Calculated properties

DFT-PBEsol run on H2Zn4AsPO10 (#1) finished: theoretical band gap E_g = 2.80 eV
revPBE run on WMoS2O2, free-standing 2D crystal finished: theoretical band gap E_g = 1.13 eV
DFT-PBEsol run on Hf2TiN3 (#164), (10-10) face, slab thickness = 8.1 Å finished: density of electronic states g(E) within roughly 0.2 eV on either side of the Fermi level = 0.464 states/eV per atom
r2SCAN+D3(BJ) run on In2Ga2STe3 (#156), substitutional magnesium on the indium site (next to 1 In and 3 S), Mg doping level: 12.5% (remark: doubtful: the moment doesn't fit the electron count, so bands are partly filled on this k-mesh) finished: net spin magnetisation per cell = 0.557 μB, largest local spin magnetic moment μ_spin = 0.035 μB
DFT-PBE run on CsCaCl3 (#65), neutral calcium vacancy, 30-atom supercell, -1.5% in-plane biaxial strain, (110)-oriented in the ordered crystal's frame finished: average outward displacement of the defect's nearest neighbors = 0.034 Å, largest atomic shift in the host crystal = 0.198 Å
LDA (VWN) run on TaSi2, thin film exposing the (001) face, ≈9-Å-thick layer finished: theoretical band gap E_g = 0.00 eV
DFT-PBE run on Co (#225) finished: density of electronic states g(E) within roughly 0.4 eV on either side of the Fermi level = 1.145 states/eV per atom, spin polarisation near the Fermi level = -59.54 %, largest local spin magnetic moment μ_spin = 1.629 μB [expt.: Co (cubic close-packed (fcc), nanocrystalline, Fm-3m): ordered moment 1.8 μB (film, 21.6 nm, for Co, 300 K, SQUID magnetometry)]
optB88-vdW run on TaMoS2Se2 (#156), substitutional phosphorus on the sulfur site (next to 3 Ta), 1 of 8 replaced finished: density of electronic states g(E) within roughly 0.4 eV on either side of the Fermi level = 0.367 states/eV per atom
DFT-r2SCAN run on InBr (#63), (010) face, slab thickness = 12.1 Å finished: ionisation energy = 4.37 eV
DFT-r2SCAN run on YRu2Si2 (I4/mmm), Ge substituting for Si, 1 in 10 finished: energy of substitution = 0.62 eV
DFT-r2SCAN run on Na2PdC2 (#164), (11-20) face, slab thickness = 8.9 Å finished: ionisation energy = 3.74 eV
DFT-r2SCAN run on CrNiTe2 (#164), (11-20) face, slab thickness = 8.0 Å (remark: doubtful) finished: WF = 4.68 eV
DFT (LDA) run on MgV2O6 (#12) finished: theoretical band gap E_g = 2.46 eV
AM05 run on Ge3CSi6 (#8) (remark: doubtful: it includes the strain energy of another functional's geometry) finished: ΔE_mix vs. Cm Ge2Si3 and Cm C2Si3 = 50.46 meV atom⁻¹
DFT-PBEsol run on Sn3GeO8 (#21) finished: static dielectric constant ε_0 = 10.6
DFT (LDA) run on GeFe2O4 (#141), substitutional aluminum on the germanium site, 1 of 4 replaced finished: unit cell dimension a = 5.826 Å, cell length c = 8.239 Å, avg. dopant–NN distance (4 neighbors) = 1.770 Å, change in average atomic volume = -0.758 %